Calculated properties

According to r2SCAN meta-GGA, the (102) surface of CuAgAu2 (space group P4/mmm) has an E_surf of 1.0 J m⁻². According to r2SCAN meta-GGA, the (001) tetragonal Zr₂GeSiSe₂ surface (space group P-4m2) has an E_surf of 0.2 J m⁻². At the r2SCAN+D4 level, monoclinic As₃Se₄ (space group C2/m) shows a ΔH_f of 0.0 eV atom⁻¹. According to r2SCAN+rVV10, trigonal sodium bismuth sulfide Na₆BiS₂ (space group P-3m1) has a bulk modulus of 25 GPa. According to r2SCAN meta-GGA, rhombohedral UB₆O₁₂ (space group R-3) has a cell volume per atom of 12 Å³/atom. According to DFT (PBEsol), triclinic Zr₂₄AsO₄₇ (space group P1) has a theoretical density of 5.94 g/cc and an energy relative to competing phases of 57 meV per atom. At the r2SCAN+rVV10 level, a neutral vacant copper site (VCu) in orthorhombic PdCu₂Be₆ intermetallic (space group Imma) shows a total magnetic moment change ΔM upon vacancy formation of 0.00 Bohr magnetons. At the r2SCAN meta-GGA level, monoclinic magnesium chromium molybdenum oxide MgCrMoO₄ (space group C2) shows a cell volume per atom of 11 Å³/atom. According to r2SCAN meta-GGA, MoRe3Te2Se4S2 (space group P1) has a cell volume per atom of 23 Å³/atom. According to r2SCAN meta-GGA, CoAlB (space group Cmcm) has a magnetization M of 0.0 μB per atom. At the r2SCAN meta-GGA level, monoclinic gallium aluminum oxide GaAl₃O₆ (space group Pc) shows a calculated energy band gap of 5.7 eV. In experiments on GaAl3O6 (alloy, R-3c), the band gap is 7.88 eV (film, XPS energy-loss onset). At the r2SCAN+rVV10 level, Cs9Ag3Sb2I6 (space group R-3m) shows a magnetization M of 0.0 μB per atom. According to r2SCAN meta-GGA, trigonal MgB₁₆N₁₆ (space group P3m1) has a calculated E_g^dir of 2.96 eV. At the HSE06 hybrid DFT level, orthorhombic Cs₂AgAsTe₄ (space group Fddd) shows a calculated energy band gap of 0.4 eV. According to r2SCAN+rVV10, cubic CuBC₄N₄ (copper(I) tetracyanoborate) (space group P-43m) has a magnetization M of 0.0 μB per atom. At the HSE06+D3 level, triclinic CuC₁₂As₄N₁₂F₃₁ (space group P1) shows a calculated energy band gap of 3.4 eV.